Calculated properties

- ScCu2 (I4/mmm), at 2.5 GPa: DFT (PBEsol) density of states within about 0.2 eV of the Fermi level 0.384 states/eV per atom, mean Fermi velocity 5.036 10⁵ m/s, melting point 1169 K [measured: ScCu2 (I4/mmm) at ambient pressure: melting point 1263 K]
- AgCu<sub>2</sub>TaTi (#107): DFT (PBEsol) volume 15 Å³/atom
- CrMn2GaN (P4/mmm), -1% biaxial strain in the (001) plane: PET-OMat-S (machine-learned potential) energy relative to the unstrained cell 2.174 meV/atom, mean in-plane stress, positive in tension -3.353 GPa
- CdI2-type Se<sub>2</sub>Sn: PBE+D3(BJ) lattice constant a 3.841 Å, lattice constant c 6.006 Å, density 5.987 g/cm³, mean distance to the nearest neighbour 2.731 Å [measured: a = 3.811, c = 6.137 Å (powder X-ray diffraction), density 6.01 g/cm³ (trigonal)]
- Ge<sub>2</sub>MgO<sub>6</sub>Te (#225): LAK volume 12 Å³/atom
- C<sub>3</sub>GeSi<sub>3</sub>Sn (#156): GFN1-xTB (tight binding) volume 14 Å³/atom
- L12 Au<sub>3</sub>Li: optB88-vdW theoretical band gap 0.0 eV
- Ba<sub>2</sub>O<sub>6</sub>TiZr (#123), +2% biaxial strain parallel to (001): DFT (PBE) strain normal to the (001) plane -1.187 %
- ordered In₀.₅Al₀.₅Bi (P4̄m2), +2.4% equibiaxial strain in (001): DFT (PBE) volume 37 Å³/atom
- AlAs<sub>6</sub>Ga<sub>5</sub> (#115), under 6 GPa: HSE06@PBE theoretical band gap 1.9 eV
- Ge<sub>3</sub>MoSi<sub>3</sub>W<sub>2</sub> (#8): SevenNet-0 (machine-learned potential) bulk modulus 180 GPa
- MoS<sub>4</sub>W, two-dimensional structure, uniaxial strain of +4.5% in the sheet plane, transverse to the shortest primitive vector, no Poisson relaxation: LAK electron effective mass 0.36 m_e
- BiAs5Se2Te7, sheet, on the lattice of BiSb5Se2Te7: hybrid DFT (HSE06) electron affinity 4.9 eV
- SiSn (#119): DFT (PBE) formation energy 0.4 eV/atom
- Hf<sub>2</sub>N<sub>2</sub>O (#15), -2% biaxial strain parallel to (001): DFT (r2SCAN) volume 12 Å³/atom
- antifluorite Li<sub>2</sub>S, -2% biaxial strain parallel to (001): WC energy relative to the unstrained cell 3.773 meV/atom, mean in-plane stress, positive in tension -2.024 GPa
- GdO<sub>3</sub>Y (#156): MACE-MPA-0 (machine-learned potential) volume 14 Å³/atom
- α-PbO2-type O<sub>2</sub>Sn, [100] axis strained uniaxially by -1.5%: PET-OMat-S (machine-learned potential) energy relative to the unstrained cell 1.167 meV/atom, uniaxial stress, positive in tension -1.986 GPa
- In2PAs (P3m1): DFT (PBEsol) volume 27 Å³/atom
- InN<sub>4</sub>Sc<sub>2</sub>Y (#123): DFT (PBEsol) lattice constant a 4.628 Å, lattice constant c 4.637 Å, density 5.846 g/cm³, mean distance to the nearest neighbour 2.314 Å
- Li3SbAs2Cl2 (Fmm2), at 3 GPa: PW91 density of states within about 0.2 eV of the Fermi level 0.144 states/eV per atom
- GeSi<sub>3</sub> (#160), (0001) in-plane biaxial strain of +1.5%, no out-of-plane cell relaxation: DFT (PBEsol) mean distance to the nearest neighbour 2.382 Å, shortest distance from Si to its first shell of neighbours 2.360 Å, longest distance from Si to its first shell of neighbours 2.415 Å
- Ga<sub>4</sub>S<sub>3</sub>Se (#156), +1% biaxial strain parallel to (0001): PET-OMat-S+D3(BJ) (machine-learned potential) volume 23 Å³/atom
- fcc Cu: DFT (PBEsol) volume 11 Å³/atom [measured: volume 11.58 Å³/atom (diffraction)]
- O<sub>2</sub>Si (#20), [001] axis strained uniaxially by +2%: GW (G0W0@PBE) theoretical smallest direct gap 8.777 eV [measured: unstrained O2Si (P42/mnm): optical gap 8.75 eV (single crystal, 290 K, optical absorption threshold)]
- F<sub>10</sub>InMn<sub>2</sub>Rb (#51): PBE+U lattice constant a 7.736 Å, lattice constant b 7.525 Å, lattice constant c 6.819 Å
- O<sub>6</sub>Ti<sub>2</sub>Zr (#5): DFT (PBEsol) electron effective mass 1.23 m_e
- MoHfCN (P4/mmm): SevenNet-l3i5 (machine-learned potential) bulk modulus 280 GPa
- Na<sub>2</sub>O<sub>4</sub>SnSr (#187): MACE-MPA-0 (machine-learned potential) lowest optical phonon at the zone centre (negative if imaginary) 72.99 cm⁻¹
- Mo<sub>5</sub>N<sub>8</sub>W<sub>3</sub> (#187): DFT (PBEsol) volume 10 Å³/atom
- O<sub>3</sub>PbZr (#38), under uniaxial strain of +2% in the [010] direction, other dimensions fixed: DFT (r2SCAN) electron effective mass 0.36 m_e
- O<sub>3</sub>SiZn (#44): DFT (r2SCAN) formation energy -2.3 eV/atom [measured: O3SiZn (phase not stated): formation enthalpy -1262 kJ/mol, or -2.616 eV/atom]